Simulation summary

B19 TiNi (space group Pmma) | DFT-PBEsol | cell volume per atom 13.0 Å³/atom [measured: TiNi (P21/m): volume 13.68 Å³/atom (diffraction)]